When a (11-20) film of VGaO2 (about 8 Å thick (on the ordered crystal's own axes), with In for the outermost Ga) is calculated with PBEsol, the electronic density of states near the Fermi level (within about 0.2 eV) is 0.377 states/eV per atom, the spin polarization near the Fermi level is -9.09 % and the highest spin moment of any atom is 0.511 μB.

We ran HISS on the (101̄0) face of ScCuGe (scandium copper germanide) (P6̄2m) (11.1 Å film) (remark: doubtful: it includes the strain energy of another functional's geometry) and found that its E_surf is 1.82 J/m2.

When a V_{Sb}⁰ center in Pd₆AuSb₂ (palladium gold antimonide) (C2/m) (36-atom cell, from the pure elements) is calculated with PBEsol, the formation energy E_f is 2.40 eV.

When HfZrTi₂N₄ (hafnium zirconium titanium nitride) (P4/mmm) is calculated with HSE12s, the electronic density of states near the Fermi level (within about 0.4 eV) is 0.347 states/eV per atom.

We ran HSE06 on the (110) surface of HfV2O6 (C2/m) (12.9 Å film) and found that its E_surf is 0.91 J/m2.

When the (10-11) surface of Ag4In (R-3m) (7.7 Å film) is calculated with r2SCAN, the average distance from each atom to its closest neighbor is 2.831 Å, the z_max − z_min of the slab's atomic positions is 6.296 Å and the shortest nearest-neighbor distance is 2.815 Å.

When the (100) surface of K3NiO2 (P42/mnm) (9.0 Å film) is calculated with r2SCAN, the highest spin moment of any atom is 0.853 μB.

When AgCNS (C2/c) is calculated with r2SCAN, the E_f is 0.16 eV/atom. Measurements on it find a formation enthalpy of 87.86 kJ/mol.

When a free-standing 2D crystal of Bi₂In₃SbTe₉ (Cm) (2 layers) is calculated with HISS+SOC (remark: doubtful), the electron affinity χ is 5.01 eV.

When the (110) intermetallic TiNi₂Cu surface (P4/mmm) (10.7 Å film) is calculated with HSE12, the work function is 4.56 eV.

We ran r2SCAN on intermetallic Hf₂Nb₂Zn (I4/mmm) and found that its V/N is 18.7 Å³ per atom.

When the (010) zinc tungstate surface (P2₁/c) (4.7 Å film) is calculated with GAM, the ionisation energy is 6.95 eV.

When a neutral Au vacancy in MgAuCu2 (P4/mmm) (32-atom cell, from the pure elements) is calculated with r2SCAN+SOC, the formation energy E_f is 1.59 eV.

When the (111) face of Rb₂ReCl₆ (rubidium rhenium chloride) (Fm3̄m) (17.2 Å film) is calculated with r2SCAN (remark: not the ground state), the E_surf is 0.09 J/m2.

When a V_{Se}⁰ center in Sc₄Sb₃Se (Pmm2) (32-atom cell) is calculated with PBEsol, the electronic density of states near the Fermi level (within about 0.4 eV) is 0.477 states/eV per atom.

We ran optB88-vdW on Ca₂MgTeS₂ (Immm) (remark: doubtful) and found that its CBM effective mass is 0.47 m₀.

When LiGaSeS (I2₁2₁2₁) is calculated with PET-MAD-S 1.6+D3(BJ) (machine-learned potential), the bulk modulus K is 44 GPa.

When the (112̄0) intermetallic Pt₂CuIn₄ surface (R3̄m) (4.3 Å film) is calculated with HSE06, the calculated electronic band gap is 0.00 eV.

We ran r2SCAN+rVV10 on SnMoSe4 (Cm) and found that its electronic density of states near the Fermi level (within about 0.4 eV) is 0.456 states/eV per atom.

When NaNiO2 (P21/c) is calculated with PBEsol, the electronic density of states near the Fermi level (within about 0.2 eV) is 0.199 states/eV per atom, the spin polarization near the Fermi level is 94.70 % and the highest spin moment of any atom is 0.721 μB. In the lab, NaNiO2 (monoclinic Jahn-Teller distorted layered structure, C2/m) shows an ordered moment of 1 μB (powder, for Ni, neutron diffraction).

We ran HLE17 on a slab model of the (101̄0) surface of Na₃Ba₃As₂Bi (about 7 Å thick (on the ordered crystal's own axes)) and found that its electron affinity χ is 1.96 eV.

When the (0001) intermetallic V₄Mo₃ surface (R3̄m) (18.6 Å film) is calculated with r2SCAN+SOC, the work function is 3.87 eV.

When Ag substituting for Zn in Y2Pd4ZnSi3 (P-4m2) (1 in 4) is calculated with PBEsol, the electronic density of states near the Fermi level (within about 0.4 eV) is 0.563 states/eV per atom.

When the (001) intermetallic PtCu₂ surface (I4₁/amd) (22.3 Å film) is calculated with MEAM (force field), the E_surf is 2.01 J/m2.

When the (010) intermetallic LuPtAl surface (Pnma) (8.7 Å film) is calculated with HSE06 (remark: doubtful: it includes the strain energy of another functional's geometry), the E_surf is 1.66 J/m2.

When a Ca_{Cu} center in copper metasilicate (Pmma) (1 in 8) is calculated with r2SCAN+rVV10 (remark: not the ground state), the total spin moment ms of the cell is 7 μB and the highest spin moment of any atom is 0.729 μB.

We ran TASK on Bi₂S₂Se (R3̄m) (remark: doubtful) and found that its orientationally averaged effective hole mass (harmonic average) is 1.453 m₀.

When the (110) intermetallic Au₃In₃Sn₂ surface (Pmm2) (7.1 Å film) is calculated with WC, the work function is 4.35 eV.

We ran r2SCAN+rVV10 on a Mn_{In} center in delafossite silver indium oxide (R3̄m) (1 in 7) and found that its total spin moment ms of the cell is 4 μB and its highest spin moment of any atom is 3.509 μB.

When Sn₂Ge₃S₂Se₃ (Cm) is calculated with PBEsol, the V/N is 22.5 Å³ per atom.

We ran HSE06 on a slab model of the (100) surface of intermetallic CaAuGa (about 8 Å thick (on the ordered crystal's own axes)) and found that its electronic density of states near the Fermi level (within about 0.2 eV) is 0.482 states/eV per atom.

When a Bi_{Sb} center in Y₂Sb (yttrium antimonide) (I4/mmm) (1 in 10) is calculated with v2-sregTM, the electronic density of states near the Fermi level (within about 0.4 eV) is 1.069 states/eV per atom.